DFT results

1. Co3AgAl4 in P4/mmm, under an applied pressure of 3 GPa: LDA near-Fermi-level density of states (DOS, window half-width ≈ 0.2 eV) 0.491 states/eV per atom
2. In3Ga4AlAs8 in Pm: LDA volume per atom 24.2 A^3/atom
3. NbNi2Al in P4/mmm: r2SCAN near-Fermi-level density of states (DOS, window half-width ≈ 0.2 eV) 0.653 states/eV per atom, shear modulus (VRH average) 87.75 GPa, Hill Young's modulus EH 228.5 GPa, second-order elastic constant C11 271.0 GPa, second-order elastic constant C12 147.7 GPa, second-order elastic constant C13 154.0 GPa
4. Ce2PdIn8 in P4/mmm, +3% uniaxial strain along [100]: PBEsol+SOC net spin moment 0.11 μB/atom
5. BaMn3O4 in Cmmm: rigid-ion Morse (force field) (remark: doubtful: it relaxed to a cell whose proportions differ from the given one's by over 8%) volume per atom 16.4 A^3/atom
6. Cu2VTe3Se in Cm: PBEsol+DMFT largest paramagnetic-state d-shell local moment at long times 0.104 μ_B, largest instantaneous d-electron local moment 1.844 μ_B, effective mass enhancement 1.043
7. SrRuSn3 in I4mm: PET-OMat-S (machine-learned potential) lowest q = 0 optical phonon frequency ν_opt (minus sign if imaginary) 58.39 cm⁻¹
8. indium bismuthide in P4/nmm, under biaxial strain of +1.5% in the (100) plane: PBEsol lowest q = 0 optical phonon frequency ν_opt (minus sign if imaginary) 39.63 cm⁻¹
9. ZnCuMo2O8 in P-1: PBEsol largest atomic spin magnetic moment 0.563 μ_B
10. orthorhombic zinc silicon nitride in Pna21: r2SCAN volume per atom 10.3 A^3/atom
11. C8O4Se2 in Pnnm, under an applied pressure of 1 GPa: rVV10 volume per atom 14.0 A^3/atom; vs measured: C8O4Se2 (Pnnm) at ambient pressure: volume = 15.39 Å³/atom (diffraction)
12. Heusler NbCo2Al in Fm-3m, under an applied pressure of 8 GPa: PBEsol (remark: doubtful) degree of spin polarisation around EF 23.97 %